LiCoC4O4 (P-43m): calculated and measured properties

Lattice constant a. Calculations give 5.576 Å with HSE06 and 5.558 Å with r²SCAN. In the lab it is 5.542 Å (crystal structure determination).